First-principles data

GeICl3 (No. 11)
functional: r2SCAN+rVV10
bulk modulus: 7 GPa

Na2Cu2ThTe4 (No. 12), neutral copper monovacancy, Cu-rich
functional: DFT-r2SCAN
formation energy: 0.22 eV

Zr2Ti2C3 (C2/m), (001) surface
functional: DFT-r2SCAN
remark: on (001), O next to Ti and Zr, H to C
energy of H2O's fragments side by side in r2SCAN: -3.33 eV

Zr6AlN (R-3)
functional: DFT-r2SCAN
volume: 20.0 Å³/atom

tetradecafluoropentacene (No. 12)
functional: r2SCAN+rVV10
volume: 11.8 Å³/atom
observed: volume = 12.50 Å³/atom (diffraction)

Nb8Re (I4/mmm)
functional: DFT-r2SCAN
formation energy: -0.10 eV/atom

LaGd3Ta12O36 (No. 8)
functional: DFT-r2SCAN
remark: the magnetic order is undecided
net magnetic moment: 0.13 μB/atom

hexagonal niobium diboride, dilute limit of Sr doping
functional: DFT-r2SCAN
heat of solution of Sr: 2.31 eV
heat of solution of Sr at saturation: 3.36 eV
change of volume by one atom of Sr: 9.5 Å³

PdSi15C16 (Cm)
functional: DFT-r2SCAN
theoretical band gap: 0.37 eV

scrutinyite-type tin(IV) oxide
functional: r2SCAN+rVV10
density: 7.09 g/cm³
energy above competing phases: 13 meV/atom
cohesive energy: 4.99 eV/atom
observed: SnO2 (P42/mnm): density = 7 g/cm³ (288 to 298 K), cohesive energy = 1381.1 kJ/mol, or 4.7714 eV per atom (atomisation enthalpy at 298 K)

Zr3CoGa3 (No. 12)
functional: DFT-r2SCAN
density: 7.18 g/cm³
energy above competing phases: 38 meV/atom
cohesive energy: 4.93 eV/atom
states at Fermi level: 0.52 per eV per atom

Ti4N5 (No. 87)
functional: r2SCAN+rVV10
formation energy: -1.80 eV/atom

Sr2Bi2Te5 (No. 164)
functional: DFT-r2SCAN
density-of-states mass of the electrons: 0.26 mₑ
density-of-states mass of the holes: 0.65 mₑ
mean hole mass in r2SCAN: 0.57 mₑ
electrons' least distance to the next band, among the states near their edge: 0.25 eV
electron mass in the lightest direction: 0.22 mₑ
electron mass in the heaviest direction: 0.62 mₑ

tantalum heminitride (No. 164)
functional: DFT-r2SCAN
mean surface energy of the equilibrium shape: 2.09 J/m²
share of the equilibrium shape on its main form of face: 76.2 %
flatness of the equilibrium shape: 1
elongation of the equilibrium shape: 1.06
sphericity of the equilibrium shape: 0.87
formation energy of a 5 nm particle: -0.674 eV per atom

In31RuTe16Se32 (Cm), (11-1) surface
functional: r2SCAN+rVV10
surface energy: 0.44 J/m2

La2CCl (No. 166)
functional: DFT-r2SCAN
shear modulus: 34 GPa
Young's modulus: 88 GPa